Simulation summary

r2SCAN gives Bi6TeO12 (R-3) an orientation-averaged dn/dp of 16.71 10⁻³ per GPa, a max. stress optical coefficient (SOC) of 42.32 per TPa, a maximum acousto-optical figure of merit n⁶p²/(ρv³) for longitudinal sound waves of 45.64 10⁻¹⁵ s³/kg and a maximum n⁷p²/(ρv) for Brillouin scattering of 753.7 10⁻⁹ m² s/kg. r2SCAN+U predicts that CrCaF₅ (C2/c, no. 15) has a volume of 14.1 Å3/atom. In the lab, it shows a volume of 14.11 Å³/atom (diffraction). r2SCAN predicts that GaSiO3 (P-31m) has a lattice contribution to the thermal conductivity along a at 300 K (Boltzmann transport, r2SCAN functional) of 29.21 W/(m·K), a lattice thermal conductivity along the b axis at 300 K (BTE, r2SCAN) of 29.21 W/(m·K), a κ_L,c(300 K) from DFT (r2SCAN) + phonon BTE of 28.95 W/(m·K), a Λ at κ_cum/κ_L = 0.5 (r2SCAN phonon BTE, 300 K) of 288.2 nm, an isotopically pure average lattice thermal conductivity at 300 K (r2SCAN, BTE) of 29.41 W/(m·K) and a four-phonon scattering rate of heat-carrying phonons normalized to their total rate at 300 K (Boltzmann equation, r2SCAN functional) of 3.5 %. r2SCAN predicts that PdFe₂MgO₆ (R3, no. 146) has a density of 5.48 g/cm3, a ΔE vs. competing phases of 47 meV atom⁻¹ and a cohesive energy of the solid of 4.78 eV per atom. r2SCAN+rVV10 predicts that LiTl4F5 (P-1) has a volume of 19.4 Å3/atom. r2SCAN+rVV10 predicts that Mg₂SbN (P6₃/mmc, no. 194) has a volume of 16.5 Å3/atom. r2SCAN gives KIO3 (R3c) a density of 4.00 g/cm3, a ΔE vs. competing phases of -93 meV atom⁻¹ and a cohesive energy of the solid of 3.12 eV per atom. Experiment gives KIO3 (monoclinic) a density of 3.89 g/cm³ (298 K). r2SCAN gives lanthanum stannate pyrochlore a formation enthalpy of -2.81 eV per atom. When it is measured, the formation enthalpy is -3091 kJ/mol, or -2.912 eV/atom (drop solution calorimetry with the oxides' enthalpies). r2SCAN predicts that Ti₃CBi (Cmcm, no. 63) has a volume of 16.2 Å3/atom. optB88-vdW gives FeTi₂Si₂ (C2/m, no. 12) a formation enthalpy of -0.66 eV per atom. r2SCAN predicts that Ti₂AsTe₂ (R3̄m, no. 166) has a bulk modulus B_0 of 32 GPa. r2SCAN gives Zn₂Na₂Si₂O₇ (Ama2, no. 40) a largest eigenvalue of κ_lat (r2SCAN, phonon BTE, T = 300 K) of 2.98 W/(m·K). revTPSS gives Ca3AgZn (P21/m) a magnetization M of 0.00 μB per atom. r2SCAN predicts that lead-tin yellow type I (Pb₂SnO₄) (P4₂/mbc, no. 135) has an ε_∞ of 4.91. HSE06 gives BaSi₆ON₈ (Imm2, no. 44) a theoretical direct band gap of 5.75 eV, a density of 3.78 g/cm3 and a ΔE vs. competing phases of -7 meV atom⁻¹. r2SCAN predicts that Y11Pd4Al9 (Cmmm) has a volume of 22.6 Å3/atom. r2SCAN predicts that In₂Ni₂Sc (P3̄m1, no. 164) has a magnetization M of 0.00 μB per atom. HSE06 gives K2LiGaAs2 (Cmce) a theoretical direct band gap of 1.58 eV. AMSET without the carriers' screening of phonons (r2SCAN's bands fitted to HSE06's, with spin-orbit coupling) predicts that Na2ZnPtO4 (P2/m) has an AMSET-calculated hole mobility μ_h at 600 K of 2 cm2/V·s, a (S²σ)_max for hole doping (AMSET, T = 600 K) of 3.7 μW/(cm K²), a p-type Seebeck coefficient S (10¹⁹ cm⁻³, 600 K, AMSET) of 475 μV K⁻¹, a peak p-type ZT at 600 K with an assumed lattice thermal conductivity of 0.19, a hole drift mobility along the second-best axis at T = 600 K from AMSET of 2 cm2/V·s and an inverse hole lifetime due to polar phonons in the impurity-free crystal at 600 K of 480.3 per ps. r2SCAN gives pyrochlore gadolinium stannate (remark: without scattering by spins) a lattice contribution to the thermal conductivity along a at 300 K (Boltzmann transport, r2SCAN functional) of 4.06 W/(m·K), a lattice thermal conductivity along the b axis at 300 K (BTE, r2SCAN) of 4.06 W/(m·K), a κ_L,c(300 K) from DFT (r2SCAN) + phonon BTE of 4.06 W/(m·K), an isotopically pure average lattice thermal conductivity at 300 K (r2SCAN, BTE) of 4.08 W/(m·K) and a largest eigenvalue of κ_lat (r2SCAN, phonon BTE, T = 300 K) of 4.06 W/(m·K). r2SCAN predicts that Pb₄AuPd (P4/nbm, no. 125) has a magnetization M of 0.00 μB per atom. r2SCAN+rVV10 gives Y₂BaTe₄ (Pnma, no. 62) a magnetization M of 0.00 μB per atom. r2SCAN+rVV10 gives GaZnAgSe₃ (Cm, no. 8) a magnetization M of 0.00 μB per atom. Eliashberg theory (on r2SCAN's linear response, with PBEsol's spin-orbit correction) predicts that PbRh₂Th₂ (P4/mbm, no. 127) has a Sommerfeld constant from r2SCAN with any spin-orbit coupling correction included of 9.55 mJ/(mol K²), an anisotropic Eliashberg T_c (r2SCAN, with any spin-orbit correction) of 0.7 K, a r2SCAN electron-phonon coupling constant λ including any spin-orbit correction of 0.51, a r2SCAN superconducting transition temperature from isotropic Eliashberg theory including any spin-orbit correction of 0.7 K, a defect-free London length λ_L calculated with r2SCAN, including the spin-orbit correction if any of 75 nm and an intrinsic coherence length ξ_0 (r²SCAN, SOC-corrected where applicable) of 556 nm.